formula, space group, system, theory, remark, result, experiment
Ni1 Si2 Ti1, Pmn2_1, "hafnium incorporated on the titanium sublattice (Hf_{Ti}), 25% Hf", DFT (PBE), -, electronic DOS in a window of about ±0.4 eV centered on the Fermi energy 0.390 states/eV per atom, -
Nb1 O4 Ti1(010), Cmmm, 10.1 Å film, DFT (PBE), doubtful: it includes the strain energy of another functional's geometry, surface formation energy 0.51 J/m^2, -
NbWMo, P3m1, -, rSCAN, -, electronic DOS in a window of about ±0.4 eV centered on the Fermi energy 0.488 states/eV per atom, -
rock salt ZnO(001), -, 8.7 Å film, HSE06@PBE, -, IP 6.62 eV, ZnO (P63mc): ionisation energy = 7.82 eV (photothreshold)
Al1 Cd1 In1 O4, Cm, "neutral cadmium-site vacancy (V_{Cd}), under -1.6% of biaxial strain in the (11-20) plane (on the ordered crystal's own axes), 28-atom cell", DFT (PBEsol), -, average outward breathing displacement of the defect's nearest neighbours -0.013 Å; largest host-atom relaxation distance 0.103 Å, -
In1 N2 Sc1, P3m1, -, DFT (PBEsol), without LO-TO splitting, highest-frequency Γ mode without LO–TO splitting 560 1/cm, -
TaW, Cmmm, "(100) surface, 8.0 Å film", DFT (PBEsol), -, mean nearest-neighbour distance 2.668 Å; slab thickness d between the centres of the outermost atoms 6.247 Å; min. internuclear distance 2.609 Å, -
Ge2SiN4, P21/m, "(010) surface, 6.0 Å film", DFT (PBEsol), -, surface formation energy 2.28 J/m^2, -
α-CsCl, Pm-3m, -, DFT (PBEsol), -, a 4.068 Å; density 4.152 g/cm³; mean nearest-neighbour distance 3.523 Å; min. internuclear distance 3.523 Å, "a = 4.11 Å (CsCl type, form stable below 445 C), density = 3.99 g/cm³ (CsCl type, 293 K, X-ray density)"
wurtzite AlP(10-10), -, 6.6 Å film, GLLB-SC, -, calculated min. direct gap 3.607 eV, bulk AlP (F-43m): smallest direct gap = 3.6 eV (298 K)
Mg1 Pb4 S2 Se4 Sn1, P2/m, -, DFT-LDA, -, formation energy per atom -0.71 eV atom⁻¹, -
Cd3 Se1 Te3 Zn1, R3m, "antimony incorporated on the tellurium sublattice (Sb_{Te}) (next to 1 Cd and 3 Zn), 1 in 12", DFT (PBEsol), doubtful, net spin magnetization integrated over the cell 0.331 μ_B; largest single-site spin moment (m_max) 0.039 μ_B, -
Ge3 N8 Si2 Sn1, Pm, -, PET-OMat-S (machine-learned potential), -, "isotropic shear modulus μ (Hill approximation) 71.17 GPa; Hill Young's modulus EH 186.6 GPa; highest Γ-point phonon frequency of the simulation cell 1006 1/cm; ΔE_mix vs. Pm Ge3Si3N8 and Pm Ge3Sn3N8 28.39 meV atom⁻¹; Poisson's ratio νH in the Hill approximation 0.311; theoretical Vickers hardness (Hv, empirical model) 10.75 GPa", -
Hf2 N5 Zr3, C2/m, "neutral nitrogen self-interstitial (N_{i}), 30-atom cell, from the pure elements", PET-OMAD-S (machine-learned potential), -, formation energy E_f 3.17 eV, -
Cd2 Cl1 I3, R-3m, -, PBEsol+D3, -, calculated bandgap 2.10 eV, -
Cd1 Mg2 O4 Zn1(11-20), P3m1, 6.6 Å film, DFT (PBE), doubtful: it includes the strain energy of another functional's geometry, surface formation energy 1.14 J/m^2, -
Pt1 Si1 V1(110), F-43m, 10.2 Å film, DFT (PBEsol), doubtful, surface formation energy 1.92 J/m^2, -
Al4 C6 Hf1 Nb1, C2/m, -, MACE-MPA-0 (machine-learned potential), -, polycrystalline shear wave velocity 3.555 km/s; Debye temperature from elastic wave velocities 535.0 K, -
Cl6 Rh1 Ti1, C2, "two-dimensional (2D) nanosheet, 1 layer", DFT-LDA, -, magnetization M 0.12 μB/atom, -
La3GaBr3, Pm-3m, -, r2SCAN meta-GGA, -, a 6.136 Å; density 5.219 g/cm³; mean nearest-neighbour distance 3.068 Å; average nearest-neighbor distance around La (CN = 6) 3.068 Å, a = 6.075 Å (diffraction)
hexagonal FeTe(11-20), P6_3/mmc, 6.0 Å film, DFT (PBEsol), -, work function φ 4.53 eV, "FeTe (P4/nmm): work function = 4.43 eV (film, 10 layers, (001) face, UPS)"
Al5 Ga1 Se3 Te3, -, two-dimensional (2D) nanosheet, HSE06@PBE, -, calculated bandgap 2.52 eV, -
Al2PSb, P3m1, "(11-20) surface, 10.2 Å film", DFT-LDA, -, calculated min. direct gap 1.204 eV, -
Sn3PbSe3S, P4/mmm, -, r2SCAN+SOC, doubtful: the cell and its end members may not have kept one structure, ΔE_mix vs. Pm-3m Sn3PbSe4 and Pm-3m Sn3PbS4 8.041 meV atom⁻¹, -